crystal & space group & case & theory & remark & result & measured \\
\hline
Li2B4O7 & I41cd & - & r2SCANh & - & a 9.424 Å; lattice parameter c 10.448 Å & a = 9.479, c = 10.29 Å (diomignite, synthetic) \\
La$_3$Ni & Pnma, #62 & - & HSE06+D3 & - & a 6.919 Å; cell length b 9.930 Å; lattice parameter c 6.511 Å & - \\
zinc-blende HgSe & - & - & DFT (r2SCAN) & - & effective isotropic shear modulus μ 13.7 GPa; isotropic modulus of elasticity E 37.7 GPa; C11 59.7 GPa; C12 45.5 GPa; C13 45.5 GPa; C33 59.7 GPa & shear modulus = 14.8 GPa (isotropic average of measured elastic constants), C11 = 62.2 GPa (ultrasonic wave velocities), C12 = 44 GPa (300 K) \\
SbSeI & Pnma, #62 & structure relaxed with r2SCAN+rVV10 & QSGW with the vertex & - & calculated band gap 2.22 eV & band gap = 1.7 eV (single crystal, indirect) \\
LaCuOSe & P4/nmm & - & optB88-vdW & - & heat of formation -2.16 eV/atom & - \\
CaTe2O5 & P21/c & - & r2SCAN+D4 & - & mean atomic volume 16.7 Å³/atom & volume = 16.87 Å³/atom (293 K, diffraction) \\
NiO & Fm-3m, #225 & - & PBE0 & - & spin contribution to the Ni magnetic moment 1.68 μB & ordered moment = 1.8 μB (rock salt, for Ni, approximate) \\
Ce$_7$Ni$_3$ & P6$_3$mc, #186 & - & DFT (r2SCAN) & - & mean atomic volume 24.7 Å³/atom & - \\
LaB$_6$ & Pm-3m, #221 & - & hybrid DFT (HSE06) & - & heat of formation -0.60 eV/atom & formation enthalpy = -400 kJ/mol (cubic hexaboride) \\
Sn$_2$P$_2$Se$_6$ & P2$_1$/c, #14 & - & DFT (r2SCAN) & it relaxed far from the starting structure & energy required to separate the solid into free neutral atoms 3.13 eV/atom & - \\
chalcopyrite CdSnAs$_2$ & I-42d, #122 & - & BEEF-vdW & - & heat of formation -0.13 eV/atom & formation enthalpy = -60.7 kJ/mol \\
CuCrO2 & R-3m & - & LAK & - & heat of formation -1.89 eV/atom & formation enthalpy = -670.8 kJ/mol (delafossite 3R, powder, 298 K, third-law analysis of literature emf data with measured heat capacity) \\
1T-VSe$_2$ & P-3m1, #164 & - & r2SCAN+D3 & - & net magnetic moment μ 0.36 Bohr magnetons per atom & - \\
B2 RuGa & Pm-3m & on the r2SCAN structure & RPA & - & heat of formation -0.33 eV/atom & formation enthalpy = -70.8 kJ/mol (give or take 0.024, by direct synthesis calorimetry) \\
olivine-type LiNiPO$_4$ & - & - & B3LYP & - & calculated smallest direct gap 5.33 eV & optical gap = 5.1 eV (powder, main absorption edge in diffuse reflectance) \\
VMoO5 & P4/n & on the r2SCAN+U+rVV10 structure & hybrid DFT (HSE06) & - & calculated smallest direct gap 3.17 eV & optical gap = 0.9 eV (direct allowed extrapolation, lower of two edges, photoacoustic spectroscopy) \\
Cs$_2$SnI$_6$ double perovskite & - & - & hybrid DFT (HSE06) & - & a 11.951 Å & a = 11.653 Å (powder, diffraction) \\
ilmenite NiTiO3 & R-3 & - & BEEF-vdW & - & spin contribution to the Ni magnetic moment 1.54 μB & ordered moment = 2.3 μB (for Ni, neutron diffraction) \\
CuSiO$_3$·H$_2$O & R-3, #148 & - & rVV10 & - & spin contribution to the Cu magnetic moment 0.62 μB & - \\
RbY(TeO$_3$)$_2$ & Pnma, #62 & - & hybrid DFT (HSE06) & - & a 13.931 Å; cell length b 6.024 Å; lattice parameter c 9.030 Å & a = 13.728, b = 6.041, c = 8.632 Å (298 K, diffraction, on the paper's own axes) \\
spinel CoCr$_2$O$_4$ & - & - & MS2 & - & a 8.318 Å & a = 8.32 Å (spinel) \\
CsCl-type LuIr & - & - & vdW-DF2 & - & mean atomic volume 20.5 Å³/atom & volume = 18.50 Å³/atom (diffraction) \\
KNb$_3$O$_8$ & Cmcm, #63 & - & PET-MAD, harmonic, on a structure that the potential relaxed and DFT didn't & without LO-TO splitting & highest phonon wavenumber at q = 0 (without LO–TO splitting) 952 1/cm & - \\
CaTaO$_2$N & Pmc2$_1$, #26 & - & PBE+D3 & - & mean atomic volume 12.3 Å³/atom & - \\